compound  symmetry  system  expt.  method  remark  calculated bandgap energy [eV]
perovskite-type rubidium niobate  Amm2, no. 38  -  -  PBE0  -  4.3
Sn2S3Te  C2, no. 5  -  -  PBE+D3(BJ)  -  1.5
Ta4Ti2N3  C2/m  -  -  r2SCAN meta-GGA  -  0.0
pyrite-type magnesium ditelluride  Pa-3, no. 205  +3% biaxial strain in the (111) plane  -  HSE06@PBE  -  1.8
TaWCo6  P-6m2  +0.75% biaxial strain in the (0001) plane  -  DFT-LDA  -  0.0
SnGe2SiO8  Pmmm, no. 47  -  -  HSE06@PBE  -  3.0
Ni6AuCu2Sn3  Immm, no. 71  -1% biaxial strain in the (100) plane  -  r2SCAN meta-GGA  -  0.0
carbon (C)  R-3, no. 148  -  C (phase not stated): band gap 5.5 eV (indirect)  TPSS  -  3.6
Se  Pm-3m  at 1 GPa  Se (P3121) at ambient pressure: band gap 1.74 eV  r2SCAN meta-GGA  -  0.0
W3NbS7Se  P3m1  -  -  GFN1-xTB (tight binding)  -  0.0
Sr2FeTaO6  P4/mmm, no. 123  +1.5% uniaxial strain along [100]  Sr2FeTaO6 (alloy, Pnma): band gap 2.08 eV (nanostructure, diffuse reflectance)  DFT (PBEsol)  -  0.0
La3FeAl2O9  P4/mmm, no. 123  +3% uniaxial strain along [001]  -  DFT (PBE)  -  0.0
copper gallium ditelluride (CuGaTe2)  C2/m, no. 12  on the lattice of CuInTe2  unstrained CuGaTe2 (chalcopyrite, I-42d): band gap 1.23 eV  rSCAN  -  0.0
cubic perovskite KMgF3  Pm-3m  +2.4% biaxial strain in the (001) plane  -  DFT (PBE)  -  6.7
Nb3AsP2  C2, no. 5  +2.4% biaxial strain in the (100) plane, other dimensions held  -  DFT (PBEsol)  -  0.0
CaLa2Cu2O6  I4/mmm  -  -  PBE+D3  -  0.0
pyrite-type copper disulphide  -  started as P21  band gap 0 eV (pyrite, a metal, no gap)  PBE+D3(BJ)  -  0.0
SnGe2Te3  P-3m1, no. 164  -  -  DFT (PBEsol)  doubtful: the gap is so narrow that the bands may be crossed or inverted  0.1
Ge2SSe  -  two-dimensional structure  -  PBE0@PBE  -  2.0
ZrSi4C3Ge2  R3m, no. 160  at 6 GPa  -  DFT (PBEsol)  -  0.0
YTiZr2  P3m1, no. 156  -1.5% biaxial strain in the (0001) plane, other dimensions held  -  r2SCAN meta-GGA  -  0.0
B2 caesium bromide  -  on the lattice of CsCl  unstrained CsBr (Pm-3m): band gap 7.18 eV  DFT (PBE)  -  4.8
Li4NiPdAs4  C2/m, no. 12  -0.5% biaxial strain in the (001) plane  -  DFT (PBEsol)  -  0.0
Pb2GaSbO6  P4/mmm, no. 123  -  -  HSE06 hybrid DFT  -  1.7